Calculated properties

Compound; Symmetry; System; Functional; Remark; Result; observed
Al2AsP; Pmc21; (010) surface, 6.8 Å film; r2SCAN; doubtful: it includes the strain energy of another functional's geometry; surface energy σ 0.79 J/m²; -
(010)-oriented BaIn2Al2 surface; Imm2; film 9.5 angstroms in thickness; PBEsol; -; near-Fermi-level density of states (DOS, window half-width ≈ 0.2 eV) 0.557 states/eV per atom; -
zircon-type ScPO4; I41/amd; (110) surface, 4.7 Å film; PBE; -; calculated band-gap energy 4.19 eV; bulk ScPO4 (I41/amd): optical gap = 7.5 eV (powder, exciton peak in VUV luminescence excitation spectrum)
BaNbO3; Pm-3m; -; PBE; -; near-Fermi-level density of states (DOS, window half-width ≈ 0.4 eV) 0.235 states/eV per atom; -
zinc oxide (ZnO); -; -; PBEsol; -; "unit-cell parameter a 3.238 angstrom; c 5.225 angstrom; theoretical density 5.698 g/cc; mean nearest-neighbor separation 1.973 angstrom; minimum distance between any two atoms 1.973 angstrom"; a = 3.249, c = 5.207 Å (wurtzite, 300 K), density = 5.66 g/cm³ (300 K)
GeSi2; C2/m; neutral H interstitial, 36-atom cell, Ge-rich; PBE; -; E_f 1.45 eV; -
(11-20)-oriented AlB2-type zirconium diboride surface; -; film 7.9 angstroms in thickness; PBEsol; -; surface energy σ 3.80 J/m²; -
Sn2Si6C7Ge; P3m1; V substituting for Sn (site 1 of 2), 16.7% V; LDA; -; "near-Fermi-level density of states (DOS, window half-width ≈ 0.4 eV) 0.156 states/eV per atom; spin polarization near the Fermi level 23.42 %; total spin magnetic moment of the cell 1.214 Bohr magnetons; largest atomic spin magnetic moment 0.999 Bohr magnetons"; -
antimony triiodide (SbI3); -; ultrathin sheet; r2SCAN; -; in-plane ⟨Y_2D⟩ 13.59 N/m; -
NbWSSe3; P3m1; neutral V_Se (site 1 of 3), cell size N_atoms = 24; rev-vdW-DF2; -; "mean radial displacement of the defect's first coordination shell (positive outward) 0.148 angstrom; maximum host-atom displacement Δr_max 0.371 angstrom"; -
(100)-oriented YZnAsO surface; P4/nmm; film 7.9 angstroms in thickness; LDA; doubtful: it includes the strain energy of another functional's geometry; surface energy σ 1.10 J/m²; -
BeSiP2; -; thin film exposing the (11-20) face, thickness: approx. 11 Å, indexing: ordered cell, substitution: Sb for outermost P; PBEsol; -; E_vac − E_CBM 4.76 eV; -
Ge2Bi2Te5; Cm; -; MACE-MPA-0 (machine-learned potential); -; cell volume per atom 33.7 Å^3/atom; -
CoCuAl2; P4/mmm; -; optB88-vdW; -; near-Fermi-level density of states (DOS, window half-width ≈ 0.4 eV) 0.437 states/eV per atom; -
Hf3ZrS4Se4; P3m1; sheet, 1 layer; r2SCAN+rVV10; doubtful; E_vac − E_CBM 5.04 eV; -
NbMoN2; P-6m2; neutral V_N, cell size N_atoms = 36; PBE; doubtful; near-Fermi-level density of states (DOS, window half-width ≈ 0.4 eV) 0.462 states/eV per atom; -